DFT results

Task: estimate the DFT-PBEsol result for PdMn7 (Im-3m).
Answer: lowest zone-center optical phonon frequency (negative if imaginary) -55.93 1/cm

Task: estimate the DFT-PBEsol result for Ca3GeO (Imma).
Answer: lowest zone-center optical phonon frequency (negative if imaginary) 14.53 1/cm

Q: What does DFT (r2SCAN) give for RuB (P-6m2) ((10-10) in-plane biaxial strain of -1%)?
A: The lowest zone-center optical phonon frequency (negative if imaginary) is 554.0 1/cm.

Q: What does DFT-PBEsol give for AlGa3B3N7 (R3m) (pressurized to 8 GPa)?
A: The lowest zone-center optical phonon frequency (negative if imaginary) is 81.01 1/cm, the mean κ_lat (T = 300 K) is 19.50 W/mK, the 300 K lattice thermal conductivity (LTC) transverse to the c axis is 18.21 W/mK, the c-axis lattice thermal conductivity at 300 K is 22.06 W/mK and the isotropic average of the lattice thermal conductivity tensor at 300 K in the absence of isotopic disorder is 19.83 W/mK.

Task: estimate the PET-OMAD-S (machine-learned potential) result for Bi2La3S (Immm).
Answer: lowest zone-center optical phonon frequency (negative if imaginary) 42.90 1/cm

Task: estimate the DFT-PBEsol result for half-Heusler SnPdZr ((111) in-plane biaxial strain of +1%).
Answer: lowest zone-center optical phonon frequency (negative if imaginary) 171.7 1/cm

Task: estimate the PET-OMat-S (machine-learned potential) result for Au4CuIn (C2/m).
Answer: lowest zone-center optical phonon frequency (negative if imaginary) 46.02 1/cm

Task: estimate the DFT-PBEsol result for Mn2CoAl (F-43m) (+3% shear strain between [110] and [001]) (remark: doubtful).
Answer: lowest zone-center optical phonon frequency (negative if imaginary) 247.7 1/cm

Q: What does DFT-PBEsol give for In4N2PSb (P3m1) ((0001) in-plane biaxial strain of -1%)?
A: The lowest zone-center optical phonon frequency (negative if imaginary) is 20.78 1/cm.

Q: What does PET-MAD-S 1.6 (machine-learned potential) give for Mg4CsP2As (P4/mmm)?
A: The lowest zone-center optical phonon frequency (negative if imaginary) is 38.79 1/cm, the mean κ_lat (T = 300 K) is 2.672 W/mK, the 300 K lattice thermal conductivity (LTC) transverse to the c axis is 3.659 W/mK, the c-axis lattice thermal conductivity at 300 K is 0.698 W/mK and the isotropic average of the lattice thermal conductivity tensor at 300 K in the absence of isotopic disorder is 2.728 W/mK.

Q: What does PET-MAD-S 1.6 (machine-learned potential) give for GaAlAs2 (R-3m)?
A: The lowest zone-center optical phonon frequency (negative if imaginary) is 61.35 1/cm.

Task: estimate the DFT (r2SCAN) result for Bi6Ag3PtNi2 (R-3) ((0001) in-plane biaxial strain of -1%).
Answer: lowest zone-center optical phonon frequency (negative if imaginary) 54.69 1/cm

Task: estimate the rVV10 result for Sn2MgO2Cl2 (C2/m).
Answer: lowest zone-center optical phonon frequency (negative if imaginary) 83.70 1/cm

Q: What does DFT-PBEsol give for MoSrO4 (I41/amd)?
A: The lowest zone-center optical phonon frequency (negative if imaginary) is 64.15 1/cm, the mean κ_lat (T = 300 K) is 3.211 W/mK, the 300 K lattice thermal conductivity (LTC) transverse to the c axis is 2.804 W/mK, the c-axis lattice thermal conductivity at 300 K is 4.027 W/mK and the isotropic average of the lattice thermal conductivity tensor at 300 K in the absence of isotopic disorder is 3.226 W/mK.
In experiments on MoSrO4 (I41/a), the thermal conductivity is 4.2 W/(m K) (in the basal plane, 300 K). In experiments on MoSrO4 (scheelite, I41/a), the thermal conductivity is 0.041 W/(cm K) (single crystal, along c). In experiments on MoSrO4 (tetragonal, I41/a), the thermal conductivity is 4.2 W/(m K) (single crystal, along c, 300 K).

Task: estimate the PET-OMat-S (machine-learned potential) result for Hg2STe (Pmn21) (at 1.5 GPa).
Answer: lowest zone-center optical phonon frequency (negative if imaginary) 11.90 1/cm

Q: What does PET-OMat-S (machine-learned potential) give for Al2In3N3Sb2 (R3m)?
A: The lowest zone-center optical phonon frequency (negative if imaginary) is 18.16 1/cm.